We ran PET-OMat-S (machine-learned potential) on Cs4S4Sn (P-43m) and found that its bulk modulus is 11 GPa.
We ran PBEsol+D3 on InSbSe3 (R3m) (+0.75% (0001) biaxial strain) and found that its mean electron effective mass is 0.28 m_e.
We ran DFT (PBE) on CdHgSeTe (R3m) (remark: doubtful) and found that its shear modulus (Hill average) is 12.77 GPa, its Young's modulus (Hill average) is 34.50 GPa, its elastic constant C11 is 59.56 GPa, its elastic constant C12 is 31.34 GPa, its elastic constant C13 is 25.17 GPa and its elastic constant C33 is 64.06 GPa.
We ran r2SCAN meta-GGA on B-Ta2O5 (C2/c) (+2.4% biaxial strain in the (001) plane, other dimensions held) and found that its mean distance to the nearest neighbour is 1.910 Å, its shortest distance from Ta to its first shell of neighbours is 1.848 Å and its longest distance from Ta to its first shell of neighbours is 2.185 Å.
We ran DFT (PBEsol) on ordered GaP0.5As0.5 (Cm) and found that its calculated smallest direct gap is 0.724 eV. Experiment gives GaP0.5As0.5 (alloy, F-43m) a smallest direct gap of 2.04 eV (polycrystal, 1e+17 carriers per cm³, 300 K, electroreflectance).
We ran PET-OMat-S (machine-learned potential) on C6NbSi5 (P3m1) and found that its formation energy is -0.11 eV/atom.
We ran GW (G₀W₀@PBE) on Janus SSeSn (P3m1) (-1.2% (0001) biaxial strain) and found that its calculated smallest direct gap is 1.978 eV.
We ran GW (G₀W₀@PBE) on rhombohedral GeSe (R3m) (remark: doubtful: the step to a band edge, which was taken from another method's bands, may not hold here) and found that its calculated smallest direct gap is 0.187 eV. In the lab, GeSe (Pnma) shows a smallest direct gap of 1.15 eV (single crystal, room-temperature absorption).
When CGe2Si2Sn (Cm) (strained +1.12% in shear between [001] and [010]) is calculated with DFT-LDA, the calculated band gap is 0.00 eV.
When AlCs2GaS4 (C2) (-2.4% (001) biaxial strain) is calculated with HSE06@PBE, the calculated smallest direct gap is 4.423 eV.
When BaO6PbSn2 (Amm2) (-1% (001) biaxial strain) is calculated with DFT (PBEsol), the lowest optical phonon at the zone centre (negative if imaginary) is -26.33 cm⁻¹.
We ran DFT (PBEsol) on O9SnSr3Ti2 (Cmmm) (+1.6% (001) biaxial strain) and found that its energy relative to the unstrained cell is 6.586 meV/atom and its mean in-plane stress, positive in tension is 5.437 GPa.
We ran DFT (PBEsol) on Be2Cd2Se3Te (P3m1) and found that its elastic Debye temperature is 236.7 K.
When C2CaIn2 (P2/m) is calculated with DFT (PBE), the formation energy is 0.84 eV/atom.
When Co2Ge6IrMn3 (Cmmm) is calculated with r2SCAN meta-GGA (remark: doubtful: it includes the strain energy of another functional's geometry), the formation energy is -0.08 eV/atom.
We ran PET-OMat-S (machine-learned potential) on w-BN (P63mc) (+2% biaxial strain in the (11-20) plane, other dimensions held) and found that its energy relative to the unstrained cell is 14.11 meV/atom and its mean in-plane stress, positive in tension is 18.18 GPa.
When O6PbSrTi2 (P4mm) (in the unit cell of CaPbTi2O6) is calculated with HSE06 hybrid DFT, the calculated band gap is 3.05 eV. When Pb0.5Sr0.5TiO3 (alloy) is measured, the optical gap is 3.55 eV (film).
When AgAl2Pd (Fm-3m) is calculated with revPBE, the lowest optical phonon at the zone centre (negative if imaginary) is 102.0 cm⁻¹.
When ordered Si0.5Ge0.5 (P3m1) (+0.5% [1-100] uniaxial strain) is calculated with GFN1-xTB (tight binding), the energy relative to the unstrained cell is 0.187 meV/atom and the uniaxial stress, positive in tension is 0.529 GPa.
We ran r2SCAN meta-GGA on As3Ga2In (P3m1) and found that its volume is 24.7 Å³/atom.
We ran vdW-DF on CuNiPdSn (F-43m) and found that its density of states within about 0.2 eV of the Fermi level is 0.592 states/eV per atom and its mean Fermi velocity is 6.037 10⁵ m/s.
When ordered Si0.5Ge2.5N4 (Pm) is calculated with DFT (PBE) (remark: doubtful), the formation energy is -0.21 eV/atom.
When octalithium plumbate (Li8PbO6) (R-3) (-1.6% [0001] uniaxial strain) is calculated with SevenNet-0+D3(BJ) (machine-learned potential), the energy relative to the unstrained cell is 0.923 meV/atom and the uniaxial stress, positive in tension is -2.019 GPa.
When NaCl-type cupric oxide is calculated with r2SCAN meta-GGA, the volume is 9.2 Å³/atom. When CuO (C2/c) is measured, the volume is 10.11 Å³/atom (diffraction).
We ran SevenNet-l3i5 (machine-learned potential) on Ga2Pd3Sn2 (Cm) (remark: without LO-TO splitting) and found that its highest zone-center phonon frequency is 211 cm-1.
When Ba2ZrTiO6 (P4/mmm) (+1.5% biaxial strain in the (001) plane) is calculated with PET-OMat-S (machine-learned potential), the volume is 14.4 Å³/atom.
We ran revTPSS on NiAs-type zirconium monotelluride and found that its calculated band gap is 0.00 eV.
We ran DFT (PBE) on δ-niobium dihydride (remark: without LO-TO splitting) and found that its highest zone-center phonon frequency is 1275 cm-1.
We ran DFT (PBE) on galena (PbS) (Fm-3m) (+2.4% shear strain between [001] and [110]) and found that its energy relative to the unstrained cell is 0.980 meV/atom and its shear stress is 0.482 GPa.
When a 2D sheet of SSeZr is calculated with HSE06@PBE, the calculated band gap is 1.64 eV.
We ran SevenNet-l3i5 (machine-learned potential) on CoPtSi (F-43m) and found that its lowest optical phonon at the zone centre (negative if imaginary) is 173.2 cm⁻¹.
When As3BiGa7N3 (R3m) is calculated with DFT-LDA, the calculated band gap is 0.00 eV.